Benchmark for C5H16ClN2O4PPd (P-1)

### Volume
| source | value | notes |
|---|---|---|
| r²SCAN+rVV10 | 9.25 Å³/atom | calculated |
| measured | 9.53 Å³/atom | 100 K, diffraction |